First-principles data

Task: estimate the rVV10 result for Al2B4N5P (Cm) (at 1.5 GPa).
Answer: mean density of states in a window of roughly ±0.4 eV centred on E_F 0.091 states/eV per atom

Task: estimate the MACE-MPA-0 (machine-learned potential) result for MnPtNi (P3m1, No. 156) (remark: not the ground state).
Answer: second-order elastic constant C44 75.01 GPa, ν (Hill average) 0.313, longitudinal wave velocity of the polycrystalline aggregate 4.372 km/s, aggregate shear-wave velocity V_S 2.281 km/s and elastic Debye temperature θ_D 317.0 K

Q: What does PBE give for Co (Fm-3m, No. 225) (remark: doubtful)?
A: The volume is 10.3 Å3/atom.
Experiment gives it a volume of 11.13 Å³/atom (291 K, diffraction).

Task: estimate the SevenNet-l3i5 (machine-learned potential) result for ScYGaN3 (Cm, No. 8).
Answer: bulk modulus B_0 123 GPa

Task: estimate the GW (G0W0 from PBE) result for tausonite (SrTiO3).
Answer: computed VBM–CBM gap 3.31 eV
As measured, it has a band gap of 3.2 eV (bulk).

Q: What does PBEsol give for Zn3PAs (Pmm2, No. 25) (cell parameters taken from Zn3PSb)?
A: The mean distance to the closest neighbouring atom is 2.520 Å and the average nearest-neighbor distance at the 6-coordinate As site is 2.608 Å.

Q: What does PBE give for HfN (P63/mmc)?
A: The formation enthalpy is -1.68 eV per atom.
Measurements on HfN (B1, Fm-3m) find a formation enthalpy of -88.2 kcal/mol (298 K).

Q: What does PBE+D4 give for CuAlCl4 (P2/m) (-2.4% uniaxial strain along [100])?
A: The elastic strain energy is 1.127 meV per atom and the uniaxial stress (+ tensile, − compressive) is -0.830 GPa.